According to r2SCAN, V2Y2O7 in Fd-3m, #227 (external pressure of 4.5 GPa) has a lattice parameter a of 9.935 Å, a calculated density of 5.306 g/cc, a mean distance to the closest neighbouring atom of 1.981 Å, a shortest Y–X distance (X in the first shell) of 2.151 Å, a distance from Y to its farthest first-shell neighbor of 2.151 Å and a relative volume change of -1.966 %. As measured, V2Y2O7 (Fd-3m) at ambient pressure has a = 10.014 Å (X-ray diffraction). According to MACE-MPA-0 (machine-learned potential), YLaGeN2O2 in P3m1, #156 (remark: doubtful: the cell is unstable against strain in DFT) has a VRH shear modulus G of 16.11 GPa, a polycrystalline Young's modulus (Hill) of 45.98 GPa, a C11 of 151.8 GPa, a C12 of 74.75 GPa, a C13 of 70.63 GPa and a C33 of 230.0 GPa. According to PBEsol, ZnSc6S2 in P-62c, #190 has a DOS within ~0.4 eV of EF of 1.111 states/eV per atom and a total energy with respect to the P-62m configuration with 0% unlike-atom pairs of -45.86 meV atom⁻¹. At the LDA level, Pt4Se in P-421c, #114 (remark: doubtful: the average over energy may be far from the value at the Fermi level itself, and can even change the other way) shows a DOS within ~0.2 eV of EF of 0.558 states/eV per atom. According to PBEsol, TaLaN2O in Fmmm, #69 (uniaxial ε_[100] = +3%, ε⊥ = 0) has a CBM effective mass of 0.34 m₀. At the PBEsol level, PtMnLaGe2 in I-4m2, #119 (-3% (001) biaxial strain, out-of-plane dimension fixed) shows a net spin moment of 0.00 Bohr magnetons per atom. At the r2SCAN level, Ag4Cu5 in I4/m, #87 (with the lattice vectors of Pd5Ag4) shows a mean distance to the closest neighbouring atom of 2.617 Å and an average Cu-site bond length (first coordination sphere) of 2.738 Å. According to PBEsol, ordered Cd0.125Zn0.875O in P3m1, #156 ((11-20)-plane biaxial strain: -1%) has a theoretical bandgap energy of 0.15 eV. At the r2SCAN level, Al2Ir2FeMnNb2 in P-4m2, #115 shows a formation energy per atom of -0.55 eV per atom. At the MS2 level, Al2BaO4 in P6322, #182 (uniaxial ε_[0001] = +2.4%, ε⊥ = 0) shows a CBM effective mass of 0.44 m₀. According to HISS, PtSrH4 in Immm, #71 (+1.12% shear, axes [001] and [100]) has a theoretical Eg (direct) of 3.318 eV, a harmonic average of the effective mass of holes over crystal directions of 0.572 m₀, a strain energy of 0.055 meV atom⁻¹ and a shear stress of 0.128 GPa. According to PBEsol+DMFT, CoAg4 in Ibam, #72 (uniaxial [100] strain of +0.75%) has a largest screened d-shell local moment in the paramagnetic phase of 1.406 Bohr magnetons, a largest instantaneous d-electron local moment of 1.742 Bohr magnetons and a quasiparticle mass enhancement factor m*/mb of 5.060. According to PBEsol, CdCu2SiSe3Te in Cm, #8 (external pressure of 0.5 GPa) has a Debye temperature (elastic) of 242.2 K. According to HISS, AuSbTe in C2/c has a theoretical Eg (direct) of 1.089 eV. According to MACE-MPA-0 (machine-learned potential), ZnCdGeSe4 in I-4, #82 ((001)-plane biaxial strain: -4.5%) has a V/N of 25.7 Å3/atom. According to HSE06, Al5Ru2Ta in I4/mmm, #139 (external pressure of 6 GPa) has a theoretical bandgap energy of 0.00 eV. According to PET-MAD-S 1.6 (machine-learned potential), AlAu4Mg3 in I4/mmm, #139 has a V/N of 17.1 Å3/atom. According to vdW-DF, GeSnSeTe in P63mc, #186 has a harmonic average of the effective mass of holes over crystal directions of 0.482 m₀. At the EAM (force field) level, Fe5CoPt6 in Immm shows a bulk modulus B of 217 GPa. According to r2SCAN, Pt3AgIn2 in P4/mmm has a DOS within ~0.2 eV of EF of 0.385 states/eV per atom. At the SCAN+rVV10 level, Mn2P in I4/mcm, #140 shows a formation energy per atom of -0.07 eV per atom. At the HSEsol level, In4HgP4S in R3m, #160 shows a theoretical bandgap energy of 1.04 eV. According to SCAN, Sr2BiTaO6 in C2/m (on the lattice of Ba2BiTaO6) has a CBM effective mass of 0.49 m₀. According to HSE06, ZrIn2Cl6 in P-31m, #162 (external pressure of 4.5 GPa) has a theoretical Eg (direct) of 2.040 eV.